Experimentally, CdTe (P63mc) has a band gap of 1.47 eV (film, UV-Vis absorption). Within HSE06@PBE, hexagonal CdTe is found to have a computed Eg^dir of 1.277 eV.
A neutral vacant oxygen site (Va_O) (4-fold site) in o-HfO2 (space group Pca21, no. 29) (supercell size: 24 atoms, chemical potential limit: Hf-rich) was studied in r2SCAN, where its formation enthalpy equals 0.90 eV.